Calculated properties

We ran LAK on orthorhombic Ti3Hf2C2N3 (space group Imm2, No. 44) (+1% biaxial strain in the (001) plane) and found that its mean density of states in a window of roughly ±0.2 eV centred on EF is 0.324 states/eV per atom.
We ran HSE06@PBE on tetragonal CsPbI3 and found that its calculated direct gap Eg,dir is 1.878 eV.
We ran rev-vdW-DF2 on rhombohedral Zn3CSe (space group R32, No. 155) and found that its volumetric mass density is 5.673 g/cc, its average nearest-neighbor distance ⟨dNN⟩ is 2.161 Å, its a-axis lattice constant is 6.114 Å, its cell length c is 15.57 Å and its Se-site bond length averaged over the 3 nearest neighbours is 2.433 Å.
When rhombohedral TaNbC2 (space group R-3m, No. 166) (-1.5% biaxial strain in the (0001) plane) is calculated with DFT (PBE), the mean density of states in a window of roughly ±0.2 eV centred on EF is 0.340 states/eV per atom, the average Fermi velocity is 7.477 10⁵ m/s, the elastic strain energy is 9.890 meV/atom and the avg. in-plane stress (+ = tension) is -9.609 GPa.
When rhombohedral NbSn3S8 (space group R-3m, No. 166) is calculated with BLYP, the atomic volume is 26.7 A^3/atom.
We ran DFT (PBE) on orthorhombic Pb2ZrTiO6 (space group Pmm2, No. 25) and found that its ΔEf is -2.41 eV atom⁻¹.
Experimentally, PbTiO3 (P4mm) has an electronic permittivity of 6.25 and a refractive index of 2.668 (ceramic, at 633 nm, 300 K, ellipsometry). We ran r2SCAN meta-GGA on cubic PbTiO3 and found that its lowest zone-center optical phonon frequency (negative if imaginary) is -172.9 1/cm, its mean electronic dielectric constant ε∞ is 7.586, its zero-frequency electronic refractive index (directional average) is 2.754 and its double refraction (ne − no) is 0.000.
We ran MACE-MPA-0 (machine-learned potential) on hexagonal LaTiPb (space group P6_3/mmc, No. 194) and found that its ΔEf is -0.10 eV atom⁻¹.
When tetragonal Ti2AgCu (space group P4mm, No. 99) (+2.25% shear strain between [001] and [100]) is calculated with DFT (PBE), the mean density of states in a window of roughly ±0.2 eV centred on EF is 0.611 states/eV per atom, the average Fermi velocity is 3.586 10⁵ m/s, the elastic strain energy is 2.070 meV/atom and the shear component of the stress tensor is 1.847 GPa.
Experiment gives unstrained BN (hexagonal, P63/mmc) a band gap of 5.8 eV (298 K). We ran HSE06@PBE on hexagonal BN (+0.75% shear strain between [11-20] and [1-100]) and found that its calculated energy band gap is 4.80 eV.
We ran DFT-LDA on orthorhombic NiSi (space group Pmmn, No. 59) and found that its mean density of states in a window of roughly ±0.2 eV centred on EF is 0.262 states/eV per atom and its average Fermi velocity is 5.871 10⁵ m/s.
In the lab, PtCo (P4/mmm) shows a volume of 13.34 Å³/atom (diffraction). When L11 PtCo is calculated with EAM (force field) (remark: not the ground state), the atomic volume is 12.9 A^3/atom.
When β-GeTe is calculated with rev-vdW-DF2, the calculated direct gap Eg,dir is 0.484 eV.
Measurements on unstrained NaCl (Fm-3m) find a volume of 22.43 Å³/atom (diffraction). We ran PBE+D3 on rock-salt NaCl (space group Fm-3m) (-3% uniaxial strain along [111]) and found that its atomic volume is 22.4 A^3/atom.
When orthorhombic TiSi (space group Cmmm, No. 65) (-2% uniaxial strain along [001]) is calculated with r2SCAN+rVV10, the atomic volume is 14.2 A^3/atom.
When a sheet of SnGeSe2 is calculated with PBE0@PBE, the calculated direct gap Eg,dir is 2.223 eV.
When triclinic Mn6SbCoO12 (space group P1, No. 1) is calculated with r2SCAN meta-GGA, the largest local magnetic moment (spin contribution) is 3.880 μ_B.
When hexagonal TaNbCo4 (space group P-6m2, No. 187) (+1.6% biaxial strain in the (0001) plane) is calculated with DFT (PBE), the mean density of states in a window of roughly ±0.4 eV centred on EF is 1.478 states/eV per atom, the degree of spin polarisation around EF is -10.77 %, the largest local magnetic moment (spin contribution) is 1.049 μ_B, the elastic strain energy is 6.620 meV/atom and the avg. in-plane stress (+ = tension) is 5.910 GPa.
When K2PdF4 (space group I4/mmm) (-3% biaxial strain in the (001) plane, other dimensions held) is calculated with PET-OMat-S (machine-learned potential), the elastic strain energy is 11.20 meV/atom and the avg. in-plane stress (+ = tension) is -3.654 GPa.
When a freestanding sheet of ScBiSb2Se6 is calculated with GLLB-SC, the calculated energy band gap is 1.59 eV.
When rhombohedral Ca2NiB6O12 (space group R-3, No. 148) is calculated with r2SCAN meta-GGA, the largest local magnetic moment (spin contribution) is 1.710 μ_B.
When cubic CsRbScTlCl6 (space group F-43m, No. 216) is calculated with rev-vdW-DF2, the atomic volume is 33.2 A^3/atom.
When GaAlN2 (space group P3m1) (-1.5% biaxial strain in the (0001) plane) is calculated with revPBE+D3(BJ), the mh* (harmonic average over directions) is 0.679 m₀.
Experiment gives MnGeO3 (R-3) at ambient pressure a = 5.015, c = 14.324 Å (X-ray diffraction). Experiment gives MnGeO3 (orthopyroxene, Pbca) at ambient pressure a density of 4.777 g/cm³ (calculated from lattice constants, X-ray diffraction). We ran r2SCAN meta-GGA on ilmenite-type MnGeO3 (space group R-3) (at 5 GPa) and found that its a-axis lattice constant is 4.983 Å, its cell length c is 14.19 Å, its volumetric mass density is 5.730 g/cc, its average nearest-neighbor distance ⟨dNN⟩ is 1.905 Å, its shortest Mn nearest-neighbour distance is 2.066 Å and its longest Mn bond length in the first coordination shell is 2.293 Å.
Experiment gives unstrained ZnSe (cubic, F-43m) a band gap of 2.67 eV (300 K). We ran DFT (PBE) on ZnSe (+0.5% biaxial strain in the (001) plane) and found that its calculated energy band gap is 1.11 eV.
When monoclinic Ta3VO10 (space group Pm, No. 6) (at 20 GPa) is calculated with GLLB-SC (remark: doubtful), the conduction-band effective mass is 2.79 m₀.
In the lab, Ni (Fm-3m) shows a density of 8.9 g/cm³ (fibre). When Ni (space group Fm-3m) is calculated with DFT (PBEsol) (remark: doubtful), the volumetric mass density is 9.401 g/cc.
We ran mBJ on rhombohedral Mg3InGaO6 (space group R3m, No. 160) and found that its conduction-band effective mass is 0.43 m₀.
We ran PET-OMat-S (machine-learned potential) on trigonal Mg3Zn3TeS2Se3 (space group P31m, No. 157) and found that its c44 is 16.66 GPa, its Voigt-Reuss-Hill Poisson ratio ν_VRH is 0.324, its polycrystalline longitudinal sound velocity is 4.467 km s⁻¹, its vt (polycrystal) is 2.277 km s⁻¹ and its θD from the mean sound velocity is 259.8 K.
We ran PET-OMAD-S (machine-learned potential) on monoclinic In4Te2SeS (space group Cm, No. 8) and found that its ΔEf is -0.33 eV atom⁻¹.
When α-PbO is calculated with PBE+D3(BJ), the Voigt–Reuss–Hill shear modulus is 11.52 GPa, the E_Hill is 30.67 GPa, the c11 is 65.00 GPa, the c12 is 64.50 GPa and the c13 is 16.46 GPa.
We ran r2SCAN meta-GGA on monoclinic Zr2TiPtSi4 (space group Pm, No. 6) (+1% biaxial strain in the (100) plane) and found that its calculated energy band gap is 0.00 eV.